Calculated properties

compound  space group  system  theory  remark  result  experiment
ordered MoS0.5Se1.5  P-6m2, #187  -  DFT-PBE  doubtful: it includes the strain energy of another functional's geometry  heat of formation -0.69 eV/atom  -
Cu2S3Sc2Se  C2, #5  -3% uniaxial strain parallel to [100]  CHGNet 0.3.0 (machine-learned potential)  doubtful: it relaxed to a cell whose proportions differ from the given one's by over 8%  average volume per atom 21.4 Å^3/atom  -
cubic CdF2  -  ε_biax = -1% in the (111) plane  PBE0@PBE  -  calculated minimum direct band gap 6.294 eV  unstrained CdF2 (Fm-3m): smallest direct gap 8.4 eV
4H-SiC  P63mc  started as P63mc (form 1)  DFT-PBEsol  -  ΔE (vs. P3m1 phase) -534.7 meV/atom  -
IrNiGeSi  Pmn21  -  PET-OMat-S (machine-learned potential)  -  average volume per atom 14.3 Å^3/atom  -
w-AlN  -  ε_biax = -1.6% in the (10-10) plane  MEAM (force field)  -  strain-induced change in total energy 4.666 meV/atom; average of the two in-plane principal stresses (tension taken as positive) -4.262 GPa  -
InGaO3  Pnma  -  DFT-r2SCAN  -  calculated minimum direct band gap 2.460 eV  InGaO3 (β-Ga2O3 type, C2/m): band gap 3.3 eV (approximate)
MoS3SeW  Cm, #8  -  GFN1-xTB (tight binding)  doubtful: it relaxed to a cell whose proportions differ from the given one's by over 8%  average electron effective mass 0.75 m_e  -
BiO2Rb  R-3m, #166  -  DFT-PBEsol  -  calculated minimum direct band gap 1.559 eV  -
Te-I  -  -  DFT-PBEsol  doubtful  mean nearest-neighbour distance 2.926 Å  -
C2Si3  C2/m  -  PET-OMat-S (machine-learned potential)  -  heat of formation 0.29 eV/atom  -
Ti2SiGe  Pmmm  -0.5% biaxial strain in the (001) plane  rev-vdW-DF2  -  average volume per atom 15.2 Å^3/atom  -
AlC2GeZr4  P-6m2, #187  -  DFT-PBEsol  -  DOS near EF (about ±0.2 eV) 0.371 states/eV per atom  -
LaNaO6Sn2  Fm-3m, #225  -  DFT-PBE  -  calculated band gap 1.79 eV  -
K3Nb2O9Ta  P4mm, #99  -  DFT-PBEsol  -  directionally averaged hole effective mass (harmonic mean) 1.596 m_e  -
AlB5N6  P-62m, #189  -  GFN1-xTB (tight binding)  -  calculated minimum direct band gap 2.052 eV  -
ordered Mg0.5Zn0.5F2  I4_1/amd, #141  -  PET-MAD-S 1.6 (machine-learned potential)  -  average volume per atom 10.2 Å^3/atom  -
rocksalt PbTe  -  uniaxial ε_[111] = +1.5%, ε⊥ = 0  DFT-PBE  -  mean nearest-neighbour distance 3.301 Å; shortest Pb–neighbor distance in the first coordination shell 3.301 Å; first-shell Pb bond distance (max.) 3.301 Å  -
ordered Ga0.5Al0.5N  P3m1, #156  -  DFT-HSE06  -  calculated minimum direct band gap 4.006 eV  -
NbS4Sn  P2/m, #10  -  DFT-r2SCAN  -  DOS near EF (about ±0.2 eV) 0.432 states/eV per atom  -
AgCo2Ni  P3m1, #156  -1% uniaxial strain parallel to [0001]  DFT-PBEsol  -  average volume per atom 12.0 Å^3/atom  -
BaKNbO6Zr  F-43m, #216  ε_biax = +0.8% in the (001) plane  HSE06@PBE  -  calculated band gap 4.17 eV  -
MoNbS4  P-6m2, #187  ε_biax = +1% in the (0001) plane  PBE+D3(BJ)  -  ε⊥ (normal to the (0001) plane) -0.221 %  -
BaHgPbSe3  P-6, #174  -  PBE0@PBE  -  calculated minimum direct band gap 2.231 eV  -